DFT results

Calculations on Ni6Ir in C2/m with r²SCAN yield a volume of 11 Å³/atom.
With PBEsol, we obtain for Sc₂TiMnRh₂ in P-3m1 a volume of 15 Å³/atom.
With r²SCAN, we obtain for Sr₂YBiSe₅ in Cm a volume of 31 Å³/atom.
With r²SCAN+rVV10, we obtain for Pb2F3 in Pmmn a volume of 19 Å³/atom.
With r²SCAN+U, we obtain for MnFeRuO₆ in P312 a volume of 10 Å³/atom.
Calculations on Ti3Mn in Fm-3m with r²SCAN yield a volume of 17 Å³/atom.
Calculations on PdMoO4 in Pc with r²SCAN yield a volume of 11 Å³/atom.
Calculations on InTi₂RuO₅ in P2₁/c with r²SCAN+U yield a volume of 12 Å³/atom.
With r²SCAN+rVV10, we obtain for Nb₂SeS₂ in P1 a volume of 19 Å³/atom.
With r²SCAN+U, we obtain for ZnCoFe₂V₂O₁₀ in Pmn2₁ a volume of 13 Å³/atom.
Calculations on Nb₃MnP₄ in P-6m2 with r²SCAN+rVV10 yield a volume of 16 Å³/atom.
With r²SCAN+U, we obtain for MoO3 in Im-3 (no spin) a volume of 13 Å³/atom. As measured, MoO3 (Pnma) has a volume of 12.69 Å³/atom (diffraction).
Calculations on CaLa3Mn2TiNbO12 in P1 with r²SCAN+U yield a volume of 13 Å³/atom.
With r²SCAN, we obtain for MgCrP in R-3m a volume of 18 Å³/atom.
With r²SCAN, we obtain for Ti₅Co₂Pd₁₃ in P4/m a volume of 14 Å³/atom.
Calculations on Cu2In2O5 in Pna21 with r²SCAN+U yield a volume of 12 Å³/atom. Measurements on it find a volume of 11.85 Å³/atom (diffraction).
Calculations on Mo7Si3 in I4/mmm with r²SCAN yield a volume of 15 Å³/atom.
Calculations on Cu₃ZnTe₄ in Cm with r²SCAN+rVV10 yield a volume of 25 Å³/atom.
Calculations on BiFe₃O₆ in Pc with r²SCAN+U+rVV10 yield a volume of 11 Å³/atom.
Calculations on Ca₇Pm₅Tl₂Sn₂N₄ in P2/m with r²SCAN+rVV10 yield a volume of 24 Å³/atom.
With r²SCAN+rVV10, we obtain for Mn3CoP3 in Pnma a volume of 13 Å³/atom.
With r²SCAN+rVV10, we obtain for TlPb2BiO4 in P4mm a volume of 20 Å³/atom.
Calculations on Mn₂GeSe₄ in Pnma with r²SCAN+rVV10 yield a volume of 23 Å³/atom. As measured, it has a volume of 23.35 Å³/atom (diffraction).
With r²SCAN+rVV10, we obtain for GaGeBi2 in P-3m1 a volume of 30 Å³/atom.